Calculated properties

Q: What does hybrid DFT (HSE06) give for a neutral Y antisite on the La site (YLa) (site 1 of 2) in rhombohedral La2YLuO6 (R3) (30-atom cell)?
A: The calculated largest energy gap near the Fermi level is 5.436 eV and the calculated energy gap between occupied and unoccupied states is 5.436 eV.

Q: What does HSEsol give for an In atom occupying a Ga lattice site (InGa) in tetragonal Ga4GeSb2Te (I-42m) (1 in 16)?
A: The calculated largest energy gap near the Fermi level is 0.689 eV and the calculated energy gap between occupied and unoccupied states is 0.689 eV.

Q: What does DD-RSH-CAM give for a neutral vacant Te site (VTe) in tetragonal Cu2MoTe4 (I-4) (35-atom cell)?
A: The calculated largest energy gap near the Fermi level is 0.908 eV and the calculated energy gap between occupied and unoccupied states is 0.908 eV.

Q: What does GAM give for Sb substituting for Sn in Pb8Sn2S5Se5 (P-1) (1 in 4)?
A: The calculated largest energy gap near the Fermi level is 0.208 eV and the calculated energy gap between occupied and unoccupied states is 0.000 eV.

Task: estimate the hybrid DFT (HSE06) result for an I atom occupying a Se lattice site (ISe) (site 2 of 3) in trigonal SnGeSeTe (P3m1) (1 in 9).
Answer: calculated largest energy gap near the Fermi level 0.390 eV and calculated energy gap between occupied and unoccupied states 0.000 eV

Q: What does WC give for a Zn atom occupying a Cd lattice site (ZnCd) in monoclinic Ag2CdO4 (C2/c) (1 in 4)?
A: The calculated largest energy gap near the Fermi level is 0.868 eV and the calculated energy gap between occupied and unoccupied states is 0.868 eV.

Q: What does DFT (LDA) give for a Cu atom occupying a Zn lattice site (CuZn) (next to 4 S) in rhombohedral Mg2Zn2S3Se (R3m) (1 in 8) (remark: doubtful: the moment doesn't fit the electron count, so bands are partly filled on this k-mesh)?
A: The calculated largest energy gap near the Fermi level is 1.542 eV and the calculated energy gap between occupied and unoccupied states is 0.000 eV.

Task: estimate the evGW0@PBEsol result for a neutral W-on-Mo antisite (next to 6 Se) in WMo3Se7Te (Pm) (24-atom cell).
Answer: calculated largest energy gap near the Fermi level 1.244 eV and calculated energy gap between occupied and unoccupied states 1.244 eV

Q: What does hybrid DFT (HSE06) give for a neutral vacant Ga site (VGa) (site 1 of 3) in rhombohedral InGa3N4 (R3m) (32-atom cell)?
A: The calculated largest energy gap near the Fermi level is 1.145 eV, the calculated energy gap between occupied and unoccupied states is 1.145 eV and the maximum site-projected spin moment is 0.595 μB.
In the lab, In0.25Ga0.75N (alloy, wurtzite, P63mc) shows a band gap of 2.71 eV (film, spectroscopic ellipsometry).

Task: estimate the MGGAC result for hexagonal La3MnGaS7 (P6_3) (remark: not the ground state).
Answer: calculated largest energy gap near the Fermi level 1.838 eV and calculated energy gap between occupied and unoccupied states 1.838 eV

Q: What does AM05 give for Ge substituting for Si (site 2 of 2) in SiO2 (Cc) (1 in 16)?
A: The calculated largest energy gap near the Fermi level is 5.433 eV and the calculated energy gap between occupied and unoccupied states is 5.433 eV.
When undoped SiO2 (amorphous, fused silica) is measured, the band gap is 9.0 eV (298 K).

Q: What does vdW-DF-cx give for a neutral Cs vacancy in CsBiNb2O7 (Pmc21) (44-atom cell)?
A: The calculated largest energy gap near the Fermi level is 2.414 eV and the calculated energy gap between occupied and unoccupied states is 0.047 eV.

Q: What does hybrid DFT (HSE06) give for monoclinic BeAl6P2As5 (C2) (far pair)?
A: The calculated largest energy gap near the Fermi level is 1.679 eV and the calculated energy gap between occupied and unoccupied states is 0.000 eV.

Q: What does DSH give for a neutral native Te interstitial (Te_i) in trigonal BeZnTe2 (P3m1) (36-atom cell)?
A: The calculated largest energy gap near the Fermi level is 2.452 eV and the calculated energy gap between occupied and unoccupied states is 2.452 eV.

Q: What does DFT-PBEsol give for a Ga atom occupying a Zn lattice site (GaZn) (site 1 of 2) in tetragonal CdZn3S4 (P-4m2) (1 in 12)?
A: The calculated largest energy gap near the Fermi level is 1.436 eV and the calculated energy gap between occupied and unoccupied states is 0.000 eV.
Experimentally, Cd0.25Zn0.75S (alloy, P63mc) has a band gap of 3.2 eV (film, optical absorption).

Task: estimate the HISS result for a Pd atom occupying a Ti lattice site (PdTi) in tetragonal strontium titanium oxide (1 in 8).
Answer: calculated largest energy gap near the Fermi level 3.287 eV and calculated energy gap between occupied and unoccupied states 3.287 eV
In experiments on SrTiO3 (perovskite, I4/mcm), the band gap is 3.25 eV (single crystal, 8 K, time-gated photoluminescence).

Q: What does hybrid DFT (HSE06) give for orthorhombic Sr2SnO4 (distrontium stannate) (Cmce)?
A: The calculated largest energy gap near the Fermi level is 4.609 eV and the calculated energy gap between occupied and unoccupied states is 4.609 eV.
Measurements on it find an optical gap of 4.6 eV (roughly, at an unstated temperature, by optical absorption).

Q: What does DFT-PBEsol give for a neutral Ar interstitial (Ar_i) in monoclinic Tl2ZrSe3 (P2_1/m) (24-atom cell)?
A: The calculated largest energy gap near the Fermi level is 0.216 eV and the calculated energy gap between occupied and unoccupied states is 0.216 eV.

Task: estimate the N12-SX result for Ruddlesden-Popper Ba2ZrO4.
Answer: calculated largest energy gap near the Fermi level 4.787 eV and calculated energy gap between occupied and unoccupied states 4.787 eV

Task: estimate the r²SCAN+rVV10 result for Mn substituting for Zn in Zn2SiO4 (I-42d) (1 in 12).
Answer: calculated largest energy gap near the Fermi level 1.875 eV and calculated energy gap between occupied and unoccupied states 1.875 eV
In experiments on undoped Zn2SiO4 (willemite, R-3), the band gap is 5.4 eV.

Task: estimate the hybrid DFT (HSE06) result for monoclinic Ga2AlB2P5 (Cm).
Answer: calculated largest energy gap near the Fermi level 1.468 eV and calculated energy gap between occupied and unoccupied states 1.468 eV

Q: What does DFT-PBEsol give for a Bi atom occupying a Sn lattice site (BiSn) (site 1 of 2) in tetragonal BeZnSn2As4 (I-4) (1 in 10)?
A: The calculated largest energy gap near the Fermi level is 0.317 eV and the calculated energy gap between occupied and unoccupied states is 0.000 eV.

Q: What does hybrid DFT (HSE06) give for monoclinic Sn3GeO5 (P2_1)?
A: The calculated largest energy gap near the Fermi level is 2.394 eV and the calculated energy gap between occupied and unoccupied states is 2.394 eV.

Task: estimate the HISS result for a neutral vacant Br site (VBr) in tetragonal Cs2TeCl4Br2 (I4/mmm) (36-atom cell).
Answer: calculated largest energy gap near the Fermi level 1.951 eV, calculated energy gap between occupied and unoccupied states 1.951 eV, net spin magnetic moment per cell 1 μB and maximum site-projected spin moment 0.348 μB